When C5Si7 [P3m1, trigonal] (at 4.5 GPa) is calculated with MEAM (force field), the volume is 11 Å³ per atom.

We ran r²SCAN on MnFePt3Ni3 [P-4m2, tetragonal] (+1.5% biaxial strain in the (001) plane) and found that its volume is 13 Å³ per atom.

We ran GGA-PBEsol on ZrHfMo4N6 [P-3m1, trigonal] and found that its volume is 10 Å³ per atom.

We ran GGA-PBE on niobium nitride [P63mc, hexagonal] and found that its volume is 13 Å³ per atom. In experiments on NbN (Fm-3m), the volume is 10.52 Å³/atom (diffraction).

We ran GGA-PBE on MnP-type nickel monosilicide and found that its volume is 12 Å³ per atom. In the lab, it shows a volume of 12.10 Å³/atom (diffraction).

We ran PET-OMat-S (machine-learned potential) on Li2Cd2NAs [R3m, rhombohedral] and found that its volume is 17 Å³ per atom.

When Fe4Pt3Pd [Cmmm, orthorhombic] is calculated with PET-OMat-S (machine-learned potential), the volume is 14 Å³ per atom.

When CaFeSi2O6 [C2/c] is calculated with GGA-PBEsol, the volume is 11 Å³ per atom. In experiments on it, the volume is 11.25 Å³/atom (diffraction).

When hexagonal close-packed platinum is calculated with optB88-vdW, the volume is 16 Å³ per atom. In the lab, Pt (Fm-3m) shows a volume of 15.09 Å³/atom (diffraction).

When TaGaP [P-62m, hexagonal] (+1% uniaxial strain along [0001]) is calculated with MACE-MPA-0 (machine-learned potential), the volume is 16 Å³ per atom.

When ordered Ta0.5Nb0.5Sb [Cm, monoclinic] is calculated with GGA-PBE, the volume is 22 Å³ per atom.

We ran LDA on Co2NiSi6 [I4/mmm] (+2% uniaxial strain along [100]) and found that its volume is 12 Å³ per atom.

When Cu2SnMoTe6 [R3] is calculated with GGA-PBE, the volume is 28 Å³ per atom.

When CuCo2AlO4 [C2/m] (-2% biaxial strain in the (001) plane) is calculated with PET-OMat-S (machine-learned potential), the volume is 10 Å³ per atom.

When Ca2TiSiO6 [Fm-3m, cubic] is calculated with PET-OMAD-S (machine-learned potential), the volume is 10 Å³ per atom. Experiment gives Ca2TiSiO6 (Fm-3m) a volume of 10.17 Å³/atom (diffraction).

We ran PET-OMat-S (machine-learned potential) on CuAu-I-type GaAs0.5Sb0.5 (+1% biaxial strain in the (001) plane) and found that its volume is 27 Å³ per atom.

When Sc5InN6 [Cmmm] is calculated with MACE-MPA-0 (machine-learned potential), the volume is 12 Å³ per atom.

We ran r2SCAN+D3(BJ) on Ga3AlSb2As2 [Cm, monoclinic] and found that its volume is 25 Å³ per atom.

We ran GGA-PBE on CaCu3Ti4O12 [Im-3] and found that its volume is 10 Å³ per atom. Measurements on it find a volume of 10.15 Å³/atom (diffraction).

When CaZn2N2 [P2/m, monoclinic] is calculated with r²SCAN, the volume is 13 Å³ per atom.

We ran MACE-MPA-0 (machine-learned potential) on ordered Hf0.5Ti0.5Se2 [I-4m2, tetragonal] and found that its volume is 25 Å³ per atom.

When orthorhombic barium titanate is calculated with GGA-PBE, the volume is 13 Å³ per atom. In the lab, it shows a volume of 12.85 Å³/atom (diffraction).

When Ga4TeSe3 [P3m1] (at 4 GPa) is calculated with PBE+D3(BJ), the volume is 24 Å³ per atom.

We ran GFN1-xTB (tight binding) on ordered Ge0.5Si0.5C [P-4m2, tetragonal] (-0.75% biaxial strain in the (001) plane) and found that its volume is 12 Å³ per atom.

When elpasolite cesium sodium lanthanum chloride is calculated with LAK, the volume is 33 Å³ per atom.

We ran GGA-PBE on NbTi3O8 [C222] and found that its volume is 12 Å³ per atom.

When BaPbP [P-6m2, hexagonal] is calculated with MACE-MPA-0 (machine-learned potential), the volume is 32 Å³ per atom.

We ran non-SCC DFTB (tight binding) on SiO2 [P3121] (at 9 GPa) and found that its volume is 10 Å³ per atom. In the lab, SiO2 (P3221) at ambient pressure shows a volume of 12.55 Å³/atom (diffraction).

When lanthanum scandate [P3m1, trigonal] is calculated with GGA-PBE, the volume is 14 Å³ per atom. Measurements on LaScO3 (Pnma) find a volume of 13.31 Å³/atom (diffraction).

When Heusler Co2MnGa is calculated with PET-OMat-S (machine-learned potential), the volume is 12 Å³ per atom.

When MnFe3 [C2/m] (+1% biaxial strain in the (001) plane) is calculated with GGA-PBE (remark: doubtful), the volume is 11 Å³ per atom.

We ran PET-OMat-S (machine-learned potential) on Ge2SiC [Pmm2, orthorhombic] (at 2.5 GPa) and found that its volume is 17 Å³ per atom.